{"compound": "Ac1 O2 Pr1 Te1", "space_group": "Cmcm, no. 63", "method": "r²SCAN", "heat of formation [eV per atom]": -3.21}
{"compound": "Ge2 Mg1 Y2", "space_group": "P4/mbm, no. 127", "method": "r²SCAN", "ρ [g/cm3]": 5.16, "energy relative to competing phases [meV/atom]": -24, "cohesive energy [eV per atom]": 4.43, "N(EF) [per eV per atom]": 0.25}
{"compound": "As2 Cu1 Lu1", "space_group": "P4/nmm, no. 129", "method": "r²SCAN", "net magnetic moment μ [Bohr magnetons per atom]": 0.00}
{"compound": "K1 Pt2 S3", "space_group": "R-3m, no. 166", "method": "r²SCAN", "ρ [g/cm3]": 6.27, "energy relative to competing phases [meV/atom]": -49, "cohesive energy [eV per atom]": 4.32, "experimental value": "K1 Pt2 S3 (phase not stated): density = 6.44 g/cm³ (288 K)"}
{"compound": "GaAlAs2", "space_group": "P-4m2", "method": "r2SCAN+rVV10", "heat of formation [eV per atom]": -0.52}
{"compound": "cotunnite (lead chloride)", "space_group": "Pnma, no. 62", "method": "r2SCAN+rVV10", "ρ [g/cm3]": 5.97, "energy relative to competing phases [meV/atom]": -754, "cohesive energy [eV per atom]": 3.37, "experimental value": "density = 5.98 g/cm³ (orthorhombic, 298 K), cohesive energy = 2.74 eV per atom (heats of formation)"}
{"compound": "Cs2ZrI3Cl3", "space_group": "R3m", "method": "r2SCAN+rVV10", "cell volume per atom [Å³/atom]": 38.3}
{"compound": "Cl4 Ir1 Nb1 O2", "space_group": "C2/m, no. 12", "method": "r2SCAN+rVV10", "remark": "without LO-TO splitting", "ω_max(Γ) [cm^-1]": 937}
{"compound": "As1 Ba1 Li1", "space_group": "P-6m2, no. 187", "method": "r2SCAN+rVV10", "cell volume per atom [Å³/atom]": 26.8}
{"compound": "BaMn2Bi2", "space_group": "I4/mmm", "method": "r²SCAN", "largest local moment [Bohr magnetons]": 4.28, "net magnetization [T]": 0.00, "ferromagnetic stabilization energy relative to the lowest competing magnetic order [meV per magnetic atom]": -256, "experimental value": "ordered moment = 3.83 μB (ThCr2Si2-type, single crystal, for Mn, 4 K, single-crystal neutron diffraction)"}
{"compound": "Cd1 Li4 P2", "space_group": "R3m, no. 160", "method": "G0W0@r2SCAN (with r2SCAN's spin-orbit coupling added)", "calculated lowest direct G₀W₀ quasiparticle gap including SOC [eV]": 2.02, "calculated direct QP gap minus fundamental QP gap (G_0W_0, SOC included) [eV]": 0.00}
{"compound": "Al1 Au2 Ca1", "space_group": "P63/mmc, no. 194", "method": "r2SCAN+rVV10", "ρ [g/cm3]": 9.40, "energy relative to competing phases [meV/atom]": 7, "cohesive energy [eV per atom]": 4.08, "N(EF) [per eV per atom]": 0.34}
{"compound": "Be(OH)F", "space_group": "C2", "method": "r²SCAN", "cell volume per atom [Å³/atom]": 9.2}
{"compound": "Hg1 K1 Pd3 S2", "space_group": "R-3m, no. 166", "method": "r²SCAN", "ρ [g/cm3]": 6.21, "energy relative to competing phases [meV/atom]": 41, "cohesive energy [eV per atom]": 3.36, "N(EF) [per eV per atom]": 0.29}
{"compound": "Ba1 Be2 S3", "space_group": "Cmcm, no. 63", "method": "r²SCAN", "net magnetic moment μ [Bohr magnetons per atom]": 0.00}
{"compound": "Ac1 Li1 O6 Ti2", "space_group": "R3, no. 146", "method": "r²SCAN", "heat of formation [eV per atom]": -3.30}
{"compound": "Ac1 Cu3 O6 Sr2", "space_group": "C2/m, no. 12", "method": "r2SCAN+rVV10", "ρ [g/cm3]": 7.04, "energy relative to competing phases [meV/atom]": 22, "cohesive energy [eV per atom]": 5.25, "N(EF) [per eV per atom]": 0.14}
{"compound": "Au2 Mg1 Y1", "space_group": "Fm-3m, no. 225", "method": "PBE", "heat of formation [eV per atom]": -0.79}
{"compound": "Bi2 Br1 Li1 Sr1", "space_group": "P4/nmm, no. 129", "method": "r2SCAN+rVV10", "hyperbolic window width ΔE [eV]": 1.61, "chroma √(a*² + b*²)": 10, "lightness in CIE L*a*b* colour space": 84, "a*": 0.00, "b* (yellowness/blueness)": 10, "smallest eigenvalue of the plasma frequency tensor [eV]": 0.40}
{"compound": "Sb1 Te1 Th1", "space_group": "P4/nmm, no. 129", "method": "PBE", "net magnetic moment μ [Bohr magnetons per atom]": 0.00}
{"compound": "BaSrAu2Sb2", "space_group": "P-6m2", "method": "linear response in PBEsol", "dimensionless e-ph coupling constant": 0.17}
{"compound": "F6 Pb1 Zn1", "space_group": "R-3, no. 148", "method": "r2SCAN+rVV10", "net magnetic moment μ [Bohr magnetons per atom]": 0.00}
{"compound": "Cs2 F6 Rb1 Y1", "space_group": "P-1, no. 2", "method": "r²SCAN", "calculated VBM–CBM gap [eV]": 7.24}
{"compound": "Ag1 As2 Cd4 K1", "space_group": "R-3m, no. 166", "method": "PBE", "net magnetic moment μ [Bohr magnetons per atom]": 0.00}